1. V3PdN in Pm-3m, cubic: BEEF-vdW calculated band gap 0.00 eV
2. Fe6PtPd in Cm: EAM (force field) bulk modulus 148 GPa
3. Hf2Co6C in Fm-3m, cubic: r2SCAN meta-GGA bulk modulus 231 GPa
4. Pt3SSe5 in P31m, trigonal: r2SCAN+D3(BJ) lattice constant a 6.405 Å, lattice constant c 5.225 Å, density 9.053 g/cm³, mean distance to the nearest neighbour 2.466 Å, shortest distance from S to its first shell of neighbours 2.413 Å, longest distance from S to its first shell of neighbours 2.413 Å
5. Pu4BiSb3 in Pm-3m, cubic: PBEsol+SOC net magnetic moment 2.33 μB per atom
6. MgCd2SSe2 in Imm2: vdW-DF2 volume 28.9 Å³ per atom
7. RhAu3Cu4 in I4/mmm: HSE06 hybrid DFT bulk modulus 151 GPa
8. Ta2Co3Si in P63/mmc, hexagonal: optB86b-vdW calculated band gap 0.00 eV
9. Ba2LaBiO6 in R-3, rhombohedral: r2SCAN meta-GGA lowest optical phonon at the zone centre (negative if imaginary) 29.94 cm⁻¹
10. FeCr2S4 in Fd-3m: GGA-PBEsol (remark: not the ground state) density of states within about 0.4 eV of the Fermi level 0.843 states/eV per atom, spin polarisation near the Fermi level -24.70 %, largest spin moment on one atom 2.623 μB [experiment: ordered moment = 4.2 μB (powder, for Fe, neutron diffraction)]
11. Nb2Ru3IrCo2 in Pmm2, orthorhombic: GGA-PBEsol volume 13.5 Å³ per atom
12. AgLiAl2Te4 in I-4, tetragonal: PET-OMat-S (machine-learned potential) elastic constant C44 20.57 GPa, Poisson's ratio (Hill average) 0.311, longitudinal speed of sound in a polycrystal 3.432 km/s, transverse speed of sound in a polycrystal 1.796 km/s, elastic Debye temperature 190.4 K